Simulation summary

orthorhombic intermetallic TiNb (#65) by PBEsol → length of lattice vector a 3.219 Å, cell length b 4.581 Å, cell length c 4.584 Å, ρ$_{calc}$ 6.915 g/cm3, mean nearest-neighbour distance 2.800 Å
trigonal ordered Cd$_{0.5}$Hg$_{0.5}$S$_{0.5}$Te$_{0.5}$ (#156), (0001) in-plane biaxial strain of +2% by PBEsol → length of lattice vector a 4.460 Å, cell length c 7.056 Å, ρ$_{calc}$ 6.457 g/cm3, mean nearest-neighbour distance 2.621 Å, smallest first-neighbour distance of tellurium 2.779 Å, maximum distance from Te to its first-shell neighbors 2.814 Å
NbRh (Pmma), -1% uniaxial strain along [010] by r2SCAN → length of lattice vector a 4.595 Å, cell length b 2.784 Å, cell length c 4.896 Å, ρ$_{calc}$ 10.38 g/cm3, mean nearest-neighbour distance 2.743 Å, smallest first-neighbour distance of niobium 2.743 Å [expt.: NbRh (Pmma): a = 4.51, b = 2.813, c = 4.808 Å (diffraction, on the paper's own axes)]
FeCoNi2 (R-3m), -0.5% biaxial strain in the (0001) plane by PBEsol → length of lattice vector a 2.445 Å, cell length c 24.34 Å, ρ$_{calc}$ 9.177 g/cm3, mean nearest-neighbour distance 2.445 Å, smallest first-neighbour distance of nickel 2.445 Å, maximum distance from Ni to its first-shell neighbors 2.483 Å
rhombohedral barium zirconium oxide (BaZrO$_{2}$) (#160), ε_[0001] = -2%, uniaxial by PBE → length of lattice vector a 3.756 Å, cell length c 20.33 Å, ρ$_{calc}$ 5.227 g/cm3, mean nearest-neighbour distance 2.180 Å, smallest first-neighbour distance of barium 2.627 Å, maximum distance from Ba to its first-shell neighbors 2.627 Å
monoclinic ordered Mg$_{0.5}$Zn$_{0.5}$WO$_{4}$ (#3), (001) in-plane biaxial strain of +2% by PBE → length of lattice vector a 4.833 Å, cell length b 5.896 Å, cell length c 4.913 Å, ρ$_{calc}$ 6.944 g/cm3, mean nearest-neighbour distance 1.892 Å, smallest first-neighbour distance of tungsten 1.809 Å
monoclinic intermetallic Ti$_{3}$Ni$_{3}$Al$_{2}$ (#6), (001) in-plane biaxial strain of +1% by PBEsol → length of lattice vector a 5.111 Å, cell length b 4.212 Å, cell length c 5.279 Å, ρ$_{calc}$ 5.789 g/cm3, mean nearest-neighbour distance 2.516 Å, smallest first-neighbour distance of aluminum 2.488 Å
orthorhombic molybdenum iron germanide (MoFeGe) (#62) by PBE → length of lattice vector a 6.069 Å, cell length b 3.846 Å, cell length c 6.974 Å